Calculated properties

When MnKNaF₄ (I4mm) is calculated with DFT-PBEsol, the formation energy is -2.45 eV/atom.
We ran WC on PbAs₂O₆ (P-31m) and found that its calculated band gap is 2.28 eV.
We ran DFT-PBEsol on Ni8CAs (P4/mmm) and found that its density is 7.425 g/cm³, its mean distance to the nearest neighbour is 2.067 Å, its lattice constant a is 3.998 Å, its lattice constant c is 7.786 Å and its mean distance from the As site to its 6 nearest neighbours is 2.056 Å.
When NiHfGe (F-43m) is calculated with DFT-r2SCAN, the electron effective mass is 0.65 m_e.
When ThCr2Si2-type Ru₂BaAs₂ is calculated with DFT-PBEsol, the lowest optical phonon at the zone centre (negative if imaginary) is 81.31 cm⁻¹.
When RhRu₅ (C2/m) (+2.4% biaxial strain parallel to (001), zero out-of-plane strain) is calculated with DFT-PBEsol, the density of states within about 0.2 eV of the Fermi level is 1.111 states/eV per atom, the energy relative to the unstrained cell is 35.34 meV/atom and the mean in-plane stress, positive in tension is 17.22 GPa.
We ran WC on PbCdO₂ (P4/mmm) (constrained to the CdHgO₂ lattice) and found that its calculated band gap is 0.00 eV.
When RuCo3 (R-3m) (-1% biaxial strain in the (0001) plane) is calculated with optB88-vdW, the calculated band gap is 0.00 eV.
We ran DFT-HSE06 on ScLuO3 (P3m1) and found that its calculated band gap is 5.46 eV.
When Ni₂CoRuSi₈ (R3m) is calculated with SevenNet-0 (machine-learned potential), the shear modulus (Hill average) is 15.13 GPa, the Young's modulus (Hill average) is 44.00 GPa, the elastic constant C11 is 177.6 GPa, the elastic constant C12 is 145.4 GPa, the elastic constant C13 is 148.2 GPa and the elastic constant C33 is 200.7 GPa.
When AlZn₆Sb (R-3m) is calculated with DFT-r2SCAN, the density of states within about 0.2 eV of the Fermi level is 0.326 states/eV per atom.
We ran revPBE on rutile TiO2 (P42/mnm) (+2.4% uniaxial strain along [001]) and found that its calculated smallest direct gap is 1.798 eV. When unstrained TiO2 (rutile, P42/mnm) is measured, the smallest direct gap is 3.2 eV.
We ran DFT-r2SCAN on In₂PAs (P-4m2) and found that its density is 5.142 g/cm³, its mean distance to the nearest neighbour is 2.588 Å, its lattice constant a is 4.247 Å, its lattice constant c is 6.006 Å and its mean distance from the In site to its 4 nearest neighbours is 2.601 Å.
We ran DFT-PBE on AlFeZr₂ (Pbcm) and found that its calculated gap between filled and empty bands at the mesh's k-points, which can be wider than the band gap (0 if under 0.1 eV) is 0.00 eV.
We ran DFT (LDA) on Pt₂GeSi (P2₁/m) (+1% biaxial strain parallel to (001), zero out-of-plane strain) and found that its density of states within about 0.2 eV of the Fermi level is 0.258 states/eV per atom.
When HfZrCN (R3m) is calculated with SevenNet-0 (machine-learned potential), the energy relative to the P2/m (form 1) structure is -4.710 meV/atom.
When GeSi3O8 (P2/m) is calculated with DFT-PBE, the calculated smallest direct gap is 3.533 eV.
When MoRuSi (F-43m) is calculated with DFT-r2SCAN, the lowest optical phonon at the zone centre (negative if imaginary) is 224.8 cm⁻¹.
When Na2Hg (I4/mcm) is calculated with MACE-MPA-0 (machine-learned potential), the volume is 30.8 Å³/atom.
When FeMnMg₂O₆ (P4/mmm) is calculated with PET-OMat-S (machine-learned potential), the volume is 10.5 Å³/atom.
We ran DFT-PBEsol on In₂Ag₂SeTe₃ (Pm) (ordered, space group Pm, 58% unlike pairs) and found that its volume is 31.6 Å³/atom.
We ran SCAN on NbAs (I41md) (-2% biaxial strain in the (110) plane) and found that its volume is 16.9 Å³/atom. Measurements on unstrained NbAs (I41md) find a volume of 17.39 Å³/atom (diffraction).
When Al₃Sc₄N₇ (Cm) is calculated with PET-OMat-S (machine-learned potential), the lowest optical phonon at the zone centre (negative if imaginary) is 85.96 cm⁻¹.
When TiIn₂CoO₆ (P-6m2) is calculated with DFT (LDA), the density of states within about 0.2 eV of the Fermi level is 0.372 states/eV per atom and the spin polarisation near the Fermi level is -57.97 %.
When Al₃InN₄ (P3m1) is calculated with DFT-PBEsol, the calculated band gap is 1.33 eV.
When Hg2SeTe (P-4m2) (-4.5% uniaxial strain along [001]) is calculated with AM05, the volume is 31.8 Å³/atom.
When NaCl-type LiBr (pressure: 1.5 GPa) is calculated with rSCAN, the calculated band gap is 6.04 eV. In the lab, LiBr (rock salt, Fm-3m) at ambient pressure shows a band gap of 7.6 eV (mostly low-temperature values).
We ran vdW-DF-cx on In2BAlSb4 (P-4m2) and found that its volume is 29.4 Å³/atom.
We ran DFT (LDA) on PbCdZnO₃ (P4mm) (pressure: 3 GPa) and found that its volume is 13.8 Å³/atom.
When Sn₂Au₃Co₃ (P-6m2) (ε_biax = +3% in the (0001) plane) is calculated with DFT-PBEsol, the strain normal to the (0001) plane is -3.239 %.
We ran optB88-vdW on rhombohedral AlLaO₃ (R-3c) and found that its electron effective mass is 0.85 m_e.
We ran GLLB-SC on zinc-blende GaN (F-43m) (constrained to the AlN lattice) and found that its calculated band gap is 3.75 eV. Measurements on unstrained GaN (zincblende, F-43m) find a band gap of 3.3 eV (0 K, direct).